## monoclinic NbTe2
r2SCAN+D3(BJ) results
lattice constant a: 14.70 Å
lattice constant b: 3.668 Å
lattice constant c: 9.401 Å
density: 7.300 g/cm³
mean distance to the nearest neighbour: 2.742 Å
β of the conventional cell: 110.4 °
lab value: a = 19.39, b = 3.642, c = 9.375 Å (distorted 1T (1T') monoclinic, 300 K, X-ray diffraction, on the paper's own axes), density 7.6 g/cm³

## Sr2Mg2SiGe (space group P4mm, No. 99)
r2SCAN meta-GGA results
lattice constant a: 4.544 Å
lattice constant c: 7.553 Å
density: 3.456 g/cm³
mean distance to the nearest neighbour: 2.979 Å
shortest distance from Sr to its first shell of neighbours: 3.325 Å
longest distance from Sr to its first shell of neighbours: 3.437 Å

## InTe (space group Fm-3m)
r2SCAN meta-GGA results
lattice constant a: 6.229 Å
density: 6.662 g/cm³
mean distance to the nearest neighbour: 3.115 Å
mean distance from In to its 6 nearest neighbours: 3.115 Å
lab value: a = 6.154 Å; InTe (tetragonal, I4/mcm): density 6.29 g/cm³

## Sn2SeS3 (space group R-3m, No. 166), +1.2% biaxial strain in the (0001) plane
r2SCAN meta-GGA results
lattice constant a: 7.615 Å
lattice constant c: 17.94 Å
density: 4.564 g/cm³
mean distance to the nearest neighbour: 2.608 Å
shortest distance from Sn to its first shell of neighbours: 2.584 Å
longest distance from Sn to its first shell of neighbours: 2.714 Å